Computed values

* monoclinic ordered GaP0.4As0.6 in Cm, no. 8, (010) slab, 3.9 Å film: revPBE ionisation energy 5.15 eV
* tetragonal C3Ta2V in I4/mmm, no. 139, (110) slab, 8.7 Å film: PBE (remark: doubtful: it includes the strain energy of another functional's geometry) specific surface energy 1.41 J m-2
* hexagonal molybdenum phosphide in P63/mmc, no. 194: SevenNet-0 (machine-learned potential) average volume per atom 14.7 Å³ per atom; vs lab value: MoP (P-6m2): volume = 14.35 Å³/atom (diffraction)
* C2Si in P3m1, (11-20) surface, 5.9 Å film: r2SCAN CBM depth below vacuum 4.62 eV
* SbAsO4 in P21/m, sheet, 2 layers: HSE06@PBE computed band gap 4.80 eV
* orthorhombic Co2Si2TiV in Pmn21, no. 31, neutral Si_Co defect (site 2 of 2), 24-atom cell, from the pure elements: PBEsol (remark: doubtful: it includes the strain energy of another functional's geometry) E_form 0.60 eV
* CoNi2, (0001)-oriented slab, about 12 Å thick ({111} on the underlying cubic axes), with Cu for the outermost Ni: PBEsol near-Fermi-level density of states (DOS, window half-width ≈ 0.2 eV) 1.056 states/eV per atom, spin polarisation in the vicinity of the Fermi level -66.84 %, max. atomic spin moment ms 1.591 Bohr magnetons
* wurtzite cuprous chloride, (11-20) slab, 9.3 Å film: HSE06 computed direct gap Eg,dir 2.961 eV; vs lab value: bulk CuCl (F-43m): band gap = 3.31 eV
* rhombohedral C3Nb2TaV in R3m, no. 160, neutral Vac_Ta defect, 28-atom cell, from the pure elements: PBEsol (remark: doubtful: it includes the strain energy of another functional's geometry) E_form 5.70 eV
* TiGaSb in Fdd2, (100) surface, 3.9 Å film: rev-vdW-DF2 (remark: doubtful: it includes the strain energy of another functional's geometry) specific surface energy 1.13 J m-2
* trigonal ordered Mo0.75W0.25S1.25Se0.75 in P3m1, no. 156: HSE06 computed largest Eg near the Fermi energy 1.149 eV, computed highest occupied to lowest unoccupied eigenvalue gap 1.149 eV
* rhombohedral GdLiSe2 in R-3m, no. 166, Zr_Gd defect, 1 in 7: PBEsol (remark: doubtful) net spin magnetic moment per cell 41.8 Bohr magnetons, max. atomic spin moment ms 6.755 Bohr magnetons
* tetragonal AsLaMn in P4/nmm, no. 129, (100) slab, 4.0 Å film: r2SCAN+rVV10 (remark: doubtful: it includes the strain energy of another functional's geometry) specific surface energy 1.35 J m-2
* NbPdS6Ta, freestanding sheet: LDA electron work function 5.76 eV
* monoclinic ordered GeS0.5Se0.25Te0.25 in Pm, no. 6, I_Te defect, 1 in 4: r2SCAN+rVV10 a-axis length 4.598 Å, lattice constant b 3.766 Å, c 10.86 Å, doped-site bond distance d_avg, averaged over the 3 nearest neighbours 2.996 Å, volume change per atom -0.735 %
* MgCu2 in Fd-3m, Zn substituting for Cu, 1 in 16: SevenNet-l3i5 (machine-learned potential) ΔE_sub -0.31 eV
* trigonal Al2EuSi2 in P-3m1, no. 164, (11-20) slab, 4.2 Å film: PBE magnetic moment 1.40 μ_B/atom
* monoclinic GaInO3, F_O defect (site 3 of 3), 16.7% F: PBE+D3 computed largest Eg near the Fermi energy 0.914 eV, computed highest occupied to lowest unoccupied eigenvalue gap 0.000 eV; vs lab value: undoped GaInO3 (β-Ga2O3 type, C2/m): band gap = 3.3 eV (approximate)
* ordered WTe1.5S0.5, freestanding sheet: PBEsol (remark: doubtful) formation energy from the elements -0.24 eV atom⁻¹
* gamma-CuBr in F-43m, (110) surface, 6.1 Å film: HSE06 CBM depth below vacuum 3.87 eV
* W2Re2S4Te3Se in Pm: r2SCAN+rVV10 computed band gap 0.00 eV
* trigonal ordered Mg0.5Cd0.5S0.5Se0.5 in P3m1, no. 156, (11-20) slab, 4.2 Å film: r2SCAN specific surface energy 0.41 J m-2
* tetragonal As2BaCuRu in I-4m2, no. 119, Ca_Ba defect, 1 in 5: PBE a-axis length 4.128 Å, c 12.47 Å, doped-site bond distance d_avg, averaged over the 8 nearest neighbours 3.408 Å, volume change per atom -2.309 %
* orthorhombic ordered W0.5Mo0.5 in Cmmm, no. 65, (010) slab, 4.5 Å film: PBE specific surface energy 2.89 J m-2
* tetragonal niobium oxide phosphate in P4/nmm, no. 129: PBE a-axis length 6.481 Å, c 4.193 Å
* InGaMgO4 in R3m, (11-20) surface, 6.7 Å film: r2SCAN (remark: doubtful: it includes the strain energy of another functional's geometry) specific surface energy 1.34 J m-2
* Li2AgAlN2 in Pmn21, (100) surface, 6.4 Å film: HSE06@PBE (remark: doubtful: the cells may differ in a second way, such as a distortion that only some of them made, so their differences needn't come from the stated change) CBM depth below vacuum 1.65 eV
* 1T-tin(IV) selenide, freestanding sheet, 2 layers: SevenNet-l3i5+D3(BJ) (machine-learned potential) cleaving energy 0.34 J m-2
* rhombohedral ordered AlP0.5As0.5 in R3m, no. 160: PBEsol average volume per atom 21.7 Å³ per atom
* orthorhombic CdLa2Si in Amm2, no. 38: MACE-MPA-0 (machine-learned potential) G_Hill 21.62 GPa, E_VRH 55.88 GPa, Poisson's ratio (Hill) 0.292, longitudinal wave speed cL in a polycrystal 3.506 km s⁻¹, polycrystalline transverse sound velocity 1.899 km s⁻¹, Debye temperature ΘD from the average sound velocity 205.4 K
* ScAlN2 in P3m1, (11-20) surface, 5.0 Å film: r2SCAN computed direct gap Eg,dir 2.148 eV
* tetragonal OSeZr in P4/nmm, no. 129, (100) slab, 7.3 Å film: GLLB-SC computed band gap 2.23 eV